According to PET-OMat-S (machine-learned potential), V3WO8 (space group Pmmm) (remark: doubtful: it relaxed to a cell whose proportions differ from the given one's by over 8%) has a wavenumber of the lowest-lying optical phonon at the Brillouin zone centre (negative if imaginary) of 82.80 cm^-1.
According to PBEsol, CuAgCl2 (space group R3m) (remark: without LO-TO splitting) has a top zone-centre optical mode of 263 cm^-1.
According to PBEsol, monoclinic InGaO3 (space group C2/m) has a mean atomic volume of 12.4 Å³/atom. As measured, InGaO3 (P63/mmc) has a volume of 11.42 Å³/atom (diffraction).
At the PBEsol level, Pt2TaTe6 (space group C2/m) shows an a-axis length of 20.47 angstrom, a unit-cell parameter b of 3.935 angstrom, a c-axis length of 5.756 angstrom, a calculated density of 9.575 g/cm³, a mean nearest-neighbour (NN) spacing of 2.709 angstrom and an angle β between the conventional lattice vectors a and c of 90.29 deg.
At the r2SCAN level, ordered Mo0.5W0.5 (space group P3m1) shows a mean atomic volume of 16.3 Å³/atom.
According to PBEsol, ordered Sn0.5Si0.5O2 (space group Cmmm) ((010) biaxial strain, ε = -1.2%) has an E_strain of 7.015 meV atom⁻¹ and a half-trace of the in-plane stress tensor (compression negative) of -9.303 GPa.
According to CHGNet 0.3.0 (machine-learned potential), Ti5CN4 (space group Immm) (ε_[001] = -1.6%, uniaxial) has a mean atomic volume of 9.7 Å³/atom.
At the HSE06@PBE level, a 2D sheet of germanium monosulfide (ε_biax = -1.5% in plane) shows an electron affinity (EA) of 3.13 eV.